Simulation summary

formula & symmetry & case & method & remark & theoretical band-gap energy [eV] & measured \\
\hline
PdAu2Sn6 & C2/m & (100) surface, 5.0 Å film & HSE12s & - & 0.00 & - \\
(110)-oriented TiIrCoAl surface & No. 99 & 10.6 Å slab & HSE06 & - & 0.00 & - \\
NaLuO2 & R-3m & - & HSE12 & - & 6.02 & - \\
(010)-oriented Hf5ZrRu6 surface & No. 65 & 13.6 Å slab & r2SCAN & - & 0.00 & - \\
(10-10)-oriented Au3Cu surface & No. 194 & 9.7 Å slab & HSE06 & - & 0.00 & bulk Au3Cu (ordered L1_2, Pm-3m): band gap 0 eV (metallic, no gap) \\
SnPtSe4 & No. 12 & 2D form, layer count 3 & HSE06 & - & 1.21 & - \\
Ir16NiPt & No. 12 & - & PBEsol & - & 0.00 & - \\
(010)-oriented CoCu7 surface & No. 11 & 5.0 Å slab & HSEsol & - & 0.00 & - \\
Zn4Hg4SeSTe6 & No. 8 & - & HSE06 & - & 0.29 & - \\
IrPd5 & No. 187 & - & HSE06 & - & 0.00 & - \\
half-Heusler ScNiSb & F-43m & (110) surface, 6.4 Å film & HSE06 & doubtful: the run may have ended in a false, metastable or unconverged electronic or spin state & 0.26 & bulk ScNiSb (F-43m): band gap 0.38 eV (Arrhenius fit of resistivity) \\
(101)-oriented TiZn surface & No. 123 & 4.5 Å slab & HSE06 & - & 0.00 & - \\